C15 Ir2Y by vdW-DF2 => energy of formation -0.91 eV per atom [observed: formation enthalpy -178.2 kJ/mol (powder, direct synthesis calorimetry at 1473 K)]
rock salt CsF (space group Fm-3m), r2SCAN-optimized structure by LC-ωPBE => computed least direct gap 12.98 eV